Simulation summary

formula & symmetry & case & experiment & functional & remark & result \\
\hline
Ge5Si & Cm, No. 8 & neutral H in an interstitial position, germanium-rich, 30 atoms/cell & - & r²SCAN & doubtful: it includes the strain energy of another functional's geometry & ΔEf 1.45 eV \\
TiHfO4 & P-421m, No. 113 & - & - & HSEsol & - & theoretical smallest direct gap 3.941 eV \\
Cu2Al3 & P-1 & neutral Al-on-Cu antisite, 35-atom cell, Cu-rich & - & PBEsol & - & ΔEf 0.66 eV \\
AlZn & R-3m, No. 166 & In replacing Al, site fraction 1/16 & - & PBE & - & a 2.908 angstrom; lattice parameter c 13.33 angstrom; doped-site bond distance d_avg, averaged over the 12 nearest neighbours 2.933 angstrom; relative change in mean atomic volume 2.349 % \\
VTaP2 (100) & Imm2, No. 44 & 4.9 Å thin film & - & vdW-DF & - & DOS near EF (about ±0.2 eV) 1.124 states/eV per atom \\
InZr2C MAX phase & P63/mmc, No. 194 & N replacing C, site fraction 1/8 & - & PBE & - & DOS near EF (about ±0.4 eV) 0.321 states/eV per atom \\
ZnCdIn4S8 & F-43m & - & - & LDA & - & electron band mass 0.10 mₑ \\
AgYF4 (11-20) & R-3m, No. 166 & 7.9 Å thin film & - & LDA & - & ionization energy 6.31 eV \\
MoTeSe & - & freestanding sheet & - & SCAN & doubtful: it includes the strain energy of another functional's geometry & E_mix (reference: MoTe2 and MoSe2 sheets of the same type) 13.24 meV atom⁻¹ \\
TiSSe & P3m1 & sheet, 1 layer & - & vdW-DF & - & theoretical energy gap 0.00 eV \\
SnSeS & Imma & (110) surface, 8.1 Å film & - & HSE06@PBE & - & theoretical smallest direct gap 1.416 eV \\
rock-salt PbSe & - & - & volume = 28.45 Å³/atom (120 K, diffraction) & PBE & - & volume 30.1 A^3/atom \\
BiTlSeTe (11-20) & R3m, No. 160 & 6.5 Å thin film & - & LDA & doubtful: the gap is so narrow that the bands may be crossed or inverted & theoretical smallest direct gap 0.216 eV \\
VTiHf2O8 & P2/m, No. 10 & neutral vacancy on the O sublattice (next to 1 Hf and 2 V), 24-site supercell & - & PBE & - & theoretical widest band gap in the vicinity of the Fermi level 1.621 eV; theoretical electronic gap between occupied and empty levels 0.000 eV \\
Bi2Sb2Se3Te3 & Cm & sheet, 1 layer & - & r²SCAN+D3(BJ) & doubtful & electron affinity (EA) 4.75 eV \\
Ga3AlP4 & P-43m, No. 215 & Fe replacing Al, site fraction 1/4 & - & PBE & doubtful: it includes the strain energy of another functional's geometry & substitution energy E_sub 2.27 eV \\